First-principles data

Calculations on SrAl2TiO6 [P4/mmm] with MACE-MPA-0 (machine-learned potential) yield a bulk modulus of 184 GPa.

Calculations on SnZrTi2O8 [Pmm2] (at 9 GPa) with GGA-PBEsol yield a volume of 10 Å³/atom.

With GGA-PBEsol, we obtain for Cu2OSe [P-6m2] an energy of formation of -0.1 eV/atom.

Calculations on ZrTaSiGe [Pmm2] (at 8 GPa) with GGA-PBE yield a longest distance from Si to its first shell of neighbours of 3.110 Å and a change in volume of -5.399 %.

Calculations on HfTi2SiO8 [Pmmm] with GGA-PBEsol yield a hole mass (harmonic mean over directions) of 2.312 m_e.

With r²SCAN, we obtain for ordered Nb0.5Ta0.5C [P4/mmm] a density of states within about 0.2 eV of the Fermi level of 0.325 states/eV per atom and a mean Fermi velocity of 8.842 10⁵ m/s.

With MACE-MPA-0 (machine-learned potential), we obtain for O3-NaCrO2 [R-3m] (remark: not the ground state) a volume of 11 Å³/atom.

Calculations on PtHg3Se3Te [P4/mmm] (on the lattice of PtPb3Se3Te) with r²SCAN (remark: doubtful) yield a density of states within about 0.2 eV of the Fermi level of 0.596 states/eV per atom.

Calculations on Sn3Si5 [Amm2] with PBE0 (remark: doubtful: the step to a band edge, which was taken from another method's bands, may not hold here) yield a theoretical band gap of 0.4 eV.

With PET-OMAD-S (machine-learned potential), we obtain for Hg6TeS2Se3 [Cm] a volume of 28 Å³/atom.

With r²SCAN, we obtain for theta-CuGa2 a lowest optical phonon at the zone centre (negative if imaginary) of 75.97 cm⁻¹.

With GGA-PBEsol, we obtain for moganite (SiO2) [C2/c] a volume of 13 Å³/atom. As measured, it has a volume of 12.67 Å³/atom (298 K, diffraction).

Calculations on CsPbIClBr [Pmmm] with MACE-MPA-0 (machine-learned potential) (remark: without LO-TO splitting) yield a top optical phonon of 91 cm-1.

With HSE, we obtain for ordered Ta0.5Nb0.5VO5 [Pm] (-1.2% biaxial strain in the (100) plane) a theoretical smallest direct gap of 3.530 eV.

With GGA-PBE, we obtain for EuSrSe2 [P4/mmm] a density of states within about 0.2 eV of the Fermi level of 0.362 states/eV per atom, a mean Fermi velocity of 1.257 10⁵ m/s, a spin polarisation near the Fermi level of 87.58 % and a largest spin moment on one atom of 6.811 μB.

Calculations on LaLuAl2O6 [Pmma] (-2.4% biaxial strain in the (010) plane) with PBE+D3(BJ) yield a mean electron mass of 0.65 m_e.

With GGA-PBEsol, we obtain for Ru3Co4Ni [Amm2] (on the lattice of Fe3Co4Ni) a net moment of 0.5 μB/atom.

With GGA-PBE, we obtain for Hf3CrC2N2 [P4mm] (+0.5% biaxial strain in the (001) plane) a strain normal to the (001) plane of -0.181 %.

Calculations on Ba2SnPbO6 [Fm-3m] (+2% biaxial strain in the (001) plane) with PET-MAD-S 1.6+D3(BJ) (machine-learned potential) yield a lowest optical phonon at the zone centre (negative if imaginary) of -107.9 cm⁻¹.

With GGA-PBE, we obtain for PdTe2 [P-3m1] (at 6 GPa) a volume of 24 Å³/atom. In experiments on PdTe2 (P-3m1) at ambient pressure, the volume is 23.90 Å³/atom (113 K, diffraction).

Calculations on CuGaBr4 [C2/m] (+1% uniaxial strain along [010]) with SevenNet-l3i5+D3(BJ) (machine-learned potential) yield an energy relative to the unstrained cell of 0.212 meV/atom and a uniaxial stress, positive in tension of 0.211 GPa.

With PBE+U, we obtain for LaPrCr2O6 [Pmc2_1] a lattice constant a of 7.859 Å, a lattice constant b of 5.537 Å and a lattice constant c of 5.606 Å.

Calculations on BiIn3Se2Te4 [Imm2] with r²SCAN (remark: doubtful) yield a density of states within about 0.2 eV of the Fermi level of 0.446 states/eV per atom.

With GGA-PBEsol, we obtain for CoTi [Pm-3m] (remark: doubtful) a net moment of 0.4 μB/atom.